{"formula": "TiSiC2", "sg": "P3m1", "case": "P3m1 order with 12% unlike pairs", "xc": "r²SCAN", "remark": "doubtful: it includes the strain energy of another functional's geometry", "E_form [eV atom⁻¹]": -0.3}
{"formula": "HfN", "sg": "F-43m", "case": "at 5 GPa", "measured": "HfN (Fm-3m) at ambient pressure: band gap 0 eV (a metal, no gap)", "xc": "PBEsol", "calculated energy band gap [eV]": 0.0}
{"formula": "TaInSe2", "sg": "P-6m2, #187", "xc": "LDA", "DOS within ~0.2 eV of EF [states/eV per atom]": 0.386, "⟨vF⟩ [10⁵ m/s]": 4.444}
{"formula": "Hg4ICl7", "sg": "Pm", "xc": "LDA", "electron effective mass m* [m₀]": 0.28}
{"formula": "SiO2", "sg": "Pccn, #56", "case": "+2% biaxial strain in the (100) plane", "measured": "SiO2 (amorphous): electron mass 0.5 m_e (film, tunnelling effective mass, thermally grown thin oxide, Fowler-Nordheim tunnelling)", "xc": "optB88-vdW", "electron effective mass m* [m₀]": 0.54}
{"formula": "Ta5As6", "sg": "P6_3/mcm, #193", "xc": "SevenNet-0 (machine-learned potential)", "volume per atom [Å³ per atom]": 18}
{"formula": "Cr2O3", "sg": "R-3c, #167", "xc": "r²SCAN", "electron effective mass m* [m₀]": 2.43}
{"formula": "GaB2As3", "sg": "Imm2, #44", "case": "+1% biaxial strain in the (001) plane", "xc": "PBE", "electron effective mass m* [m₀]": 0.28}
{"formula": "ScIn2GaN4", "sg": "Cm, #8", "case": "-0.5% biaxial strain in the (001) plane", "xc": "SevenNet-0 (machine-learned potential)", "volume per atom [Å³ per atom]": 15}
{"formula": "HfSSe", "sg": "C2/m, #12", "case": "+1.2% shear strain between [010] and [100]", "xc": "rev-vdW-DF2", "remark": "without LO-TO splitting", "highest-frequency Γ mode without LO–TO splitting [cm^-1]": 305}
{"formula": "MgZn3O4", "sg": "Cm, #8", "xc": "PBE", "smallest first-neighbour distance of oxygen [Å]": 1.981, "d_max from O to its first coordination shell [Å]": 2.019}
{"formula": "IrRh2Co9", "sg": "P-62m, #189", "case": "+2.25% biaxial strain in the (0001) plane", "xc": "PBE", "a [Å]": 4.603, "lattice parameter c [Å]": 8.078, "density [g/cm³]": 10.40, "average distance from each atom to its closest neighbor [Å]": 2.501, "smallest first-neighbour distance of rhodium [Å]": 2.608, "d_max from Rh to its first coordination shell [Å]": 2.658}
{"formula": "Ge2As2Te5", "sg": "P-3m1", "xc": "HSEsol", "calculated energy band gap [eV]": 0.6}
{"formula": "AuBiTe2", "sg": "P3m1, #156", "xc": "PW91", "remark": "doubtful: it includes the strain energy of another functional's geometry", "E_form [eV atom⁻¹]": 0.0}
{"formula": "MnAuSb", "sg": "F-43m", "case": "on the lattice of MnPtSb", "measured": "unstrained MnAuSb (F-43m): ordered moment 4.2 μB (for Mn)", "xc": "PBE", "DOS within ~0.2 eV of EF [states/eV per atom]": 0.483, "⟨vF⟩ [10⁵ m/s]": 4.648, "degree of spin polarisation around EF [%]": -42.98, "max. atomic spin moment ms [Bohr magnetons]": 4.039, "ħω_p (directional average) [eV]": 4.437, "ρ × λ (directional average) [10⁻¹⁶ Ω m²]": 16.79}
{"formula": "Sc2Cd2CP2", "sg": "P-6m2", "xc": "PET-OMAD-S (machine-learned potential)", "elastic stiffness coefficient c44 [GPa]": 40.60}
{"formula": "ThB12", "sg": "Fm-3m", "case": "at 2.5 GPa", "xc": "vdW-DF-cx", "DOS within ~0.4 eV of EF [states/eV per atom]": 0.129}
{"formula": "SnZrSi2O8", "sg": "P3m1, #156", "xc": "MACE-MPA-0+D3(BJ) (machine-learned potential)", "volume per atom [Å³ per atom]": 23}
{"formula": "Nb4VN5", "sg": "P-6m2, #187", "case": "-2% biaxial strain in the (0001) plane", "xc": "PBEsol", "a [Å]": 2.841, "lattice parameter c [Å]": 14.16, "density [g/cm³]": 8.265, "average distance from each atom to its closest neighbor [Å]": 2.156, "smallest first-neighbour distance of niobium [Å]": 2.185, "d_max from Nb to its first coordination shell [Å]": 2.190}
{"formula": "Ti2HfVSi8", "sg": "C222, #21", "xc": "r²SCAN", "E_form [eV atom⁻¹]": -0.5}
{"formula": "Sc2AlN3", "sg": "P-3m1, #164", "case": "at 3 GPa", "xc": "SevenNet-l3i5 (machine-learned potential)", "volume per atom [Å³ per atom]": 10}
{"formula": "AuBr", "case": "sheet, +1% biaxial strain in its plane", "xc": "r²SCAN", "lowest optical phonon frequency at Γ (imaginary shown as negative) [cm^-1]": 34.41}
{"formula": "w-BN", "measured": "Knoop hardness 3400 kgf/mm² (wurtzite); BN (cubic, F-43m): Poisson's ratio 0.15; BN (phase not stated): Young's modulus 83 GPa (ceramic, hot-pressed, 5% porosity); BN (zincblende, F-43m): shear modulus 399 GPa (single crystal, Brillouin scattering)", "xc": "rVV10", "Voigt–Reuss–Hill shear modulus [GPa]": 376.8, "Hill-averaged Young's modulus [GPa]": 839.1, "ΔE (vs. P-6m2 phase) [meV/atom]": 113.2, "VRH Poisson's ratio": 0.114, "hardness (Vickers, empirical estimate) [GPa]": 56.90}
{"formula": "Mn2PBr", "sg": "P3m1, #156", "xc": "rVV10", "density [g/cm³]": 4.097, "average distance from each atom to its closest neighbor [Å]": 2.380, "a [Å]": 3.929, "lattice parameter c [Å]": 6.692, "average distance from the Br site to its 3 nearest neighbors [Å]": 2.629}
{"formula": "Mo4S4SeTe3", "sg": "Cm, #8", "case": "-0.8% biaxial strain in the (100) plane", "xc": "PBE+D3(BJ)", "a [Å]": 26.52, "b-axis lattice constant [Å]": 3.263, "lattice parameter c [Å]": 5.635, "density [g/cm³]": 6.784, "average distance from each atom to its closest neighbor [Å]": 2.486, "smallest first-neighbour distance of tellurium [Å]": 2.684}
{"formula": "In3PAsSb", "sg": "Cm, #8", "case": "+1.5% biaxial strain in the (001) plane", "xc": "PBE", "strain energy Es [meV/atom]": 3.323, "direction-averaged in-plane stress σip (positive for tension) [GPa]": 1.149}
{"formula": "TiNbCuAl5", "sg": "P4/mmm, #123", "case": "+2% biaxial strain in the (001) plane", "xc": "r²SCAN", "DOS within ~0.2 eV of EF [states/eV per atom]": 0.766, "strain energy Es [meV/atom]": 10.22, "direction-averaged in-plane stress σip (positive for tension) [GPa]": 5.167}
{"formula": "Ba2CdGeO5", "sg": "Pmm2", "case": "at 3 GPa", "xc": "LAK", "DOS within ~0.2 eV of EF [states/eV per atom]": 0.148}
{"formula": "InGaAs2", "sg": "P3m1, #156", "xc": "PET-MAD-S 1.6 (machine-learned potential)", "lowest optical phonon frequency at Γ (imaginary shown as negative) [cm^-1]": 54.01}
{"formula": "MoHf2C3", "sg": "P63mc", "case": "+4.5% uniaxial strain along [11-20], other dimensions held", "xc": "PET-OMat-S (machine-learned potential)", "strain energy Es [meV/atom]": 20.62, "applied uniaxial stress (σ > 0 for tension) [GPa]": 9.779}
{"formula": "Sc4YAlN6", "sg": "C2, #5", "xc": "LDA", "remark": "doubtful: it includes the strain energy of another functional's geometry", "E_form [eV atom⁻¹]": -2.1}
{"formula": "LuTaO4", "sg": "P-4m2", "xc": "HSE06", "calculated direct gap Eg,dir [eV]": 4.241}